crystal & space group & system & measured & method & remark & result \\
\hline
GeTaCSn & P3m1 & - & - & DFT-PBEsol & - & density of states within about 0.2 eV of the Fermi level 0.501 states/eV per atom; mean Fermi velocity 4.466 10⁵ m/s \\
trigonal TiCoNiSi6 & P3m1 & -2% uniaxial strain along [1-100] & - & DFT-PBEsol & - & mean transverse strain 0.656 % \\
Tl2SnTe3 & C2/m & -1.2% biaxial strain in the (001) plane & - & rev-vdW-DF2 & - & volume 35.0 Å³/atom \\
TiSi2O6 & C222 & -2% biaxial strain in the (001) plane & - & DFT-PBE & - & calculated smallest direct gap 4.170 eV \\
tetragonal TaRuCo2 & P4/mmm & - & - & DFT-PBE & - & formation energy -0.20 eV/atom \\
hexagonal V2TaMoS8 & P-6m2 & +2.25% biaxial strain in the (0001) plane, other dimensions held & - & PBE+D3(BJ) & - & net magnetic moment 0.16 μB/atom \\
tetragonal BiAlO3 & I4/mcm & - & - & DFT-PBEsol & - & formation energy -2.20 eV/atom \\
AgO & P42/mmc & - & - & DFT-PBEsol & without LO-TO splitting & highest zone-center phonon frequency 482 cm-1 \\
trigonal Ag2CuSn & P3m1 & - & - & DFT-r2SCAN & - & volume 18.1 Å³/atom \\
rutile vanadium dioxide & - & - & - & DFT-PBEsol & - & net magnetic moment 0.33 μB/atom \\
tetragonal NbOCl3 (niobium oxytrichloride) & P4_2/mnm & -3.6% biaxial strain in the (001) plane & - & r2SCAN+D3(BJ) & - & energy relative to the unstrained cell 8.457 meV/atom; mean in-plane stress, positive in tension -1.647 GPa \\
Cr3As2O8 & P21/c & - & - & PBE+U & - & volume 13.7 Å³/atom \\
monoclinic Pb6SeS5 & C2/m & +0.75% biaxial strain in the (010) plane & - & PET-OMat-S (machine-learned potential) & - & energy relative to the unstrained cell 0.851 meV/atom; mean in-plane stress, positive in tension 0.649 GPa \\
tetragonal SnHfO4 & P-42_1m & +3% uniaxial strain along [110], other dimensions held & - & rev-vdW-DF2 & - & calculated smallest direct gap 2.340 eV \\
rhombohedral LaBiFe2O6 & R32 & - & - & RPBE & - & net magnetic moment 0.66 μB/atom \\
V3Co & Pm-3n & - & - & DFT-PBEsol & - & volume 12.1 Å³/atom \\
rock-salt CdS & Fm-3m & started as Pmmn & CdS (phase not stated): band gap = 2.4 eV (bulk crystal) & HSE06@PBE & - & calculated band gap 1.12 eV \\
monoclinic zirconium dioxide & P2_1/c & +3% biaxial strain in the (001) plane & ZrO2 (P21/c): a = 5.148, b = 5.203, c = 5.316 Å (on the paper's own axes); unstrained ZrO2 (monoclinic, P21/c): density = 5.7 g/cm³ (given as specific gravity) & DFT-PBEsol & - & lattice constant a 5.282 Å; lattice constant b 5.369 Å; lattice constant c 5.182 Å; density 5.671 g/cm³; mean distance to the nearest neighbour 2.123 Å; shortest distance from Zr to its first shell of neighbours 2.094 Å \\
monoclinic Ru2PtNiGe4 & Pm & +0.8% biaxial strain in the (001) plane & - & DFT-PBE & - & lattice constant a 5.748 Å; lattice constant b 3.285 Å; lattice constant c 6.462 Å; density 10.16 g/cm³; mean distance to the nearest neighbour 2.456 Å; shortest distance from Ge to its first shell of neighbours 2.413 Å \\
Mo2Al & I4/mmm & on the lattice of Cr2Al & - & DFT-r2SCAN & - & mean distance to the nearest neighbour 2.498 Å; mean distance from the Mo site to its 4 nearest neighbours 2.478 Å \\
B1 zinc telluride & - & - & ZnTe (F-43m): volume = 28.22 Å³/atom (diffraction) & DFT-PBEsol & - & volume 22.7 Å³/atom \\
AlTaO4 & Cmc21 & - & - & DFT-PBEsol & - & calculated smallest direct gap 3.201 eV \\
rhombohedral Zn2Ga3AlO8 & R-3m & -1.5% biaxial strain in the (0001) plane & - & HSE06@PBE & - & calculated band gap 4.74 eV \\
Si3Ge2Sn & P3m1 & +3.6% biaxial strain in the (0001) plane & - & DFT-PBEsol & - & lowest optical phonon at the zone centre (negative if imaginary) 53.42 cm⁻¹ \\